Calculated properties

[HSE06+D3] β-TeO2 (Pbca), -0.8% uniaxial strain along [001]: calculated direct gap E_g,dir = 3.444 eV; vs measured: unstrained TeO2 (Pbca): optical gap 3.7 eV (optical absorption)
[LDA] hcp argon (P6_3/mmc, hexagonal), under an applied pressure of 2 GPa: calculated direct gap E_g,dir = 8.749 eV; vs measured: Ar (fcc, Fm-3m) at ambient pressure: band gap 14.2 eV
[HSE06] Ge2N4Si (I-42d, tetragonal), -2% strain applied along the [001] axis: calculated direct gap E_g,dir = 4.439 eV, optical transition energy (median) = 10.79 eV, energy difference ΔE with respect to the unstrained lattice = 2.950 meV atom⁻¹, axial stress under uniaxial loading (tensile positive) = -4.335 GPa
[HSE06] Ag4S6SeTeTl4 (P1, triclinic), +1.2% strain applied along the [001] axis: calculated direct gap E_g,dir = 0.263 eV
[GW (G0W0 from r²SCAN)] As2Ga5Sb3 (I-4m2, tetragonal): calculated direct gap E_g,dir = 0.958 eV
[HSE06] MgO5Si2 (Cmcm, orthorhombic): calculated direct gap E_g,dir = 6.852 eV
[HSE12] CdHg2MgTe4 (P3m1, trigonal): calculated direct gap E_g,dir = 1.033 eV
[M06-2X] PbCdSTe (R3m), at 0.5 GPa: calculated direct gap E_g,dir = 3.495 eV
[AM05] Rb3KCu2As2 (Pm), on the lattice of Rb3KCu2P2: calculated direct gap E_g,dir = 1.110 eV
[r2SCAN] AlB8InP6Sb4 (Pm, monoclinic): calculated direct gap E_g,dir = 0.506 eV
[MVS] RbKCu4Cl4I2 (Pm): calculated direct gap E_g,dir = 2.845 eV
[DD-r²SCANH] CsCl-type cesium bromide (Pm-3m, cubic), (110)-plane biaxial strain: -2.4%, cell clamped out of plane: calculated direct gap E_g,dir = 7.236 eV; vs measured: unstrained CsBr (CsCl type, Pm-3m): band gap 7.3 eV (mostly low-temperature values)
[WC] Ag2BaO3SeSi (Cmm2, orthorhombic): calculated direct gap E_g,dir = 0.496 eV
[DD-r²SCANH] Br6CsI (P-1, triclinic), P-1 before relaxation: calculated direct gap E_g,dir = 3.552 eV
[mTASK] KCN (Cc): calculated direct gap E_g,dir = 7.919 eV
[TASK] MgSTe3Zn3 (Amm2, orthorhombic), uniaxial ε_[100] = +2%, ε_⊥ = 0: calculated direct gap E_g,dir = 1.790 eV